DFT results

## OsCoSb4 (P2/m), (110) surface, 5.6 Å film
LDA results
average nearest-neighbour interatomic distance: 2.480 Å
geometric slab thickness excluding atomic radii: 3.287 Å
shortest interatomic distance: 2.445 Å

## ZrTiSiGe (P21/m), (001) surface, 13.6 Å film
PW91 results
remark: doubtful: it includes the strain energy of another functional's geometry
surface energy per unit area: 2.40 J/m2

## FeI2 (P-3m1), Cr substituting for Fe, 1 in 8
rev-vdW-DF2 results
DOS near E_F (about ±0.4 eV): 0.972 states/eV per atom
spin polarisation of the electronic states near the Fermi level: -18.28 %
total spin moment per cell: 1.161 μB
largest local magnetic moment (spin contribution): 3.332 μB

## sodium lutetium sulfide (R-3m), (11-20) face, 3.8 Å film
LDA results
surface energy per unit area: 0.84 J/m2

## ZrHf2S4Te2, neutral vacancy on the hafnium sublattice (V_Hf) in a sheet, 36-atom cell
HSE06@PBE results
electron affinity χ: 5.78 eV

## CuPt-ordered AlGaAs2
PBE results
calculated E_gap: 0.68 eV

## Ca4Te3Se (Pm-3m), selenium-site chlorine (Cl_Se), 1 in 4
PBEsol results
cell length a: 6.200 Å
mean dopant–neighbour distance over the 6 closest atoms: 3.252 Å
volume change per atom: -0.276 %

## SnSrP, thin (100)-oriented layer, about 9 Å thick (on the ordered crystal's own axes), with Sb for the outermost Sn
PBE+SOC results
WF: 3.32 eV

## calcium magnesium metasilicate (R-3)
MACE-MPA-0 (machine-learned potential) results
isotropic shear modulus μ (Hill approximation): 73.43 GPa
Hill-averaged Young's modulus: 184.4 GPa
C11: 334.1 GPa
C12: 93.39 GPa
C13: 25.18 GPa
C33: 220.2 GPa
experiment: CaMgSi2O6 (diopside, C2/c): Young's modulus = 160.3 GPa; CaMgSi2O6 (pyroxene, C2/c): shear modulus = 67 GPa (300 K)

## Si2GeP3, 2D slab
r²SCAN results
calculated E_gap: 2.04 eV

## rock-salt hafnium carbide (Fm-3m), (001) face, 11.4 Å film
PBE results
DOS near E_F (about ±0.2 eV): 0.142 states/eV per atom

## InScYN3 (C2/m)
PET-OMat-S (machine-learned potential) results
lowest q = 0 optical phonon frequency ν_opt (minus sign if imaginary): 116.3 cm^-1

## diamond cubic silicon
PBE results
calculated E_gap: 0.61 eV
experiment: band gap = 1.12 eV (diamond structure)

## alpha-calcium
r²SCAN results
mean atomic volume: 43.3 Å³/atom
experiment: volume = 43.93 Å³/atom (298 K, diffraction)

## GaInNSb (P3m1)
MACE-MPA-0 (machine-learned potential) results
incompressibility: 55 GPa

## GST124 (R-3m), germanium-site indium (In_Ge), 1 in 4
r²SCAN results
substitutional energy: -0.95 eV

## Nb2Ti2ZrHfN6 (C2)
r²SCAN results
Zr–neighbour distance averaged over the 6 closest atoms: 2.227 Å
Hf–neighbour distance averaged over the 6 closest atoms: 2.189 Å

## cobalt disilicide, thin (111)-oriented layer, about 9 Å thick, with Ta for the outermost Si
PBE results
calculated E_gap: 0.00 eV

## iron, thin (0001)-oriented layer, about 10 Å thick, with Co for the outermost Fe
LDA results
remark: doubtful
WF: 5.02 eV

## Pd2TiZrSi4 (Pm), silicon-site arsenic (As_Si) (site 1 of 4), 1 in 16
r²SCAN results
cell length a: 4.948 Å
b-axis lattice constant: 3.548 Å
cell parameter along the c axis: 7.222 Å
mean dopant–neighbour distance over the 8 closest atoms: 2.665 Å
volume change per atom: 0.661 %

## Al3Ga3As5Sb (P3m1), neutral vacancy on the arsenic sublattice (V_As) (site 2 of 5), 48-atom cell
r²SCAN results
remark: doubtful: the moment doesn't fit the electron count, so bands are partly filled on this k-mesh
total spin moment per cell: 0.770 μB
largest local magnetic moment (spin contribution): 0.051 μB

## zircon-type hafnium silicate, hafnium-site niobium (Nb_Hf), 25% Nb
mBJ results
total spin moment per cell: 1 μB
largest local magnetic moment (spin contribution): 0.928 μB

## B20 cobalt monosilicide (P213), neutral interstitial boron (B_i), 32-atom cell
r2SCAN+rVV10 results
calculated energy gap between occupied and unoccupied states: 0.000 eV

## indium (P63/mmc), substitutional tin impurity (Sn_In) (site 2 of 2), 2.78% Sn
PBE results
DOS near E_F (about ±0.4 eV): 0.475 states/eV per atom